Calculated properties

Crystal	Symmetry	Case	experimental value	Theory	Remark	Result
ordered Sc₀.₅Al₀.₅N(112̄0) surface	R3̄m	7.6 Å thick layer	-	GGA-PBEsol	-	ionisation energy 3.71 eV
wurtzite zinc(II) selenide(112̄0) surface	-	8.0 Å thick layer	ZnSe (F-43m): ionisation energy 6.82 eV (vacuum-cleaved surface)	WC	-	ionisation energy 5.87 eV
Pb₂CGe	R3m	-	-	MACE-MPA-0 (machine-learned potential)	-	E_form 0.93 eV/atom
alpha-tungsten(VI) oxide	P4/ncc	Nb-on-W substitution (NbW), 1/8 substitution	-	GGA-PBE	doubtful: it includes the strain energy of another functional's geometry	substitution energy E_sub 0.28 eV
Ga₄SnSe₇	Pc	neutral missing Se atom (VSe) (site 6 of 7), simulation box of 24 atoms	-	GGA-PBEsol	-	average outward relaxation of the first-neighbor shell around the defect -0.398 angstrom; largest displacement of a host atom 0.499 angstrom
zinc-blende Si₀.₅Ge₀.₅	-	Bi-on-Si substitution (BiSi), dopant: Bi, 6.25%	Si0.5Ge0.5 (alloy, amorphous): optical gap 1.43 eV (film, hydrogenated a-Si,Ge:H, about 50 at.% Ge, magnetron sputtered, Tauc plot)	GGA-PBE	-	calculated largest Eg near the Fermi energy 0.347 eV; calculated E_gap (HOMO-LUMO) 0.000 eV
TaS₂ (tantalum(IV) sulfide)	R3̄m	2D slab, 2-layer	TaS2 (P63/mmc): work function 5.6 eV	GGA-PBE	-	work function 5.17 eV
SnSSe	P3m1	sheet, 3 layers	-	revPBE+D3(BJ)	-	energy of cleavage 0.63 J m-2
Ga₃Se₂S	Cm	2D slab, 1L	-	PBEsol+D3(BJ)	doubtful	electron affinity 3.98 eV
RuMo(112̄0) surface	P6̄m2	6.8 Å thick layer	-	optB88-vdW	doubtful: it includes the strain energy of another functional's geometry	specific surface energy 2.82 J m-2
Nb₅CN₄(110) surface	I4/m	14.8 Å thick layer	-	SevenNet-0 (machine-learned potential)	-	specific surface energy 1.06 J m-2
In₃Se₂S	-	2D slab	-	GGA-PBEsol	-	lattice parameter a 3.935 angstrom; lattice constant b 20.42 angstrom; avg. NN distance rNN 2.576 angstrom; thickness t measured between outermost atomic centres 5.430 angstrom; average distance d_avg from In to the 4 nearest atoms 2.638 angstrom
trigonal Cs3Sb2Br9	P-3m1	Ge substituting for Sb, 1 in 4	undoped Cs3Sb2Br9 (trigonal, P-3m1): band gap 2.36 eV	r²SCAN	doubtful: the moment doesn't fit the electron count, so bands are partly filled on this k-mesh	calculated largest Eg near the Fermi energy 1.774 eV; calculated E_gap (HOMO-LUMO) 0.000 eV
NbSSe	Cm	-	-	GGA-PBE	-	average DOS within approximately ±0.4 eV of the Fermi level 0.666 states/eV per atom
LaYO₃ (lanthanum yttrium oxide)	P3m1	-	-	HSE06@PBE	-	calculated Eg (direct) 6.271 eV
IrK₄O₄	I4/m	neutral Ir interstitial (Irᵢ), simulation box of 36 atoms	-	GGA-PBEsol	-	total magnetization of the cell 9 μ_B; maximum spin magnetic moment on a single atom 1.084 μ_B
NiRu	R3̄m	neutral B at an interstitial site (Bᵢ), nickel-rich, 32 atoms/cell	-	GGA-PBEsol	-	defect formation enthalpy ΔHf -0.32 eV
IrCr₃	Pm3̄n	Au-on-Ir substitution (AuIr), dopant: Au, 25%	-	MS2	doubtful	average DOS within approximately ±0.4 eV of the Fermi level 1.237 states/eV per atom
GeSi₂(112̄0) surface	P3m1	d_slab = 7.9 Å, hydrogen termination	-	GGA-PBE	-	z_max − z_min of the non-H nuclei in the slab 5.902 angstrom; closest contact distance among atoms other than hydrogen 2.354 angstrom
Rh2O3(II)-type indium(III) oxide(010) surface	-	11.2 Å thick layer	-	MACE-MPA-0 (machine-learned potential)	-	specific surface energy 1.29 J m-2
Cu₅Ni(010) surface	Cmmm	15.9 Å thick layer	-	GGA-PBEsol	-	average DOS within approximately ±0.2 eV of the Fermi level 0.394 states/eV per atom
SnHfS₂Se₂	Pm	-	-	MACE-MPA-0+D3(BJ) (machine-learned potential)	-	E_form -0.97 eV/atom
Pd₅La	P6/mmm	neutral missing Pd atom (VPd) (6-fold site), palladium-rich, 36 atoms/cell	-	GGA-PBEsol	doubtful	defect formation enthalpy ΔHf 1.13 eV
AlGa₂As₃	Cmc2₁	-	-	GGA-PBEsol	-	longitudinal sound velocity vl (polycrystalline) 5.143 km s⁻¹; polycrystalline shear wave velocity 2.911 km s⁻¹; θD^el 338.9 K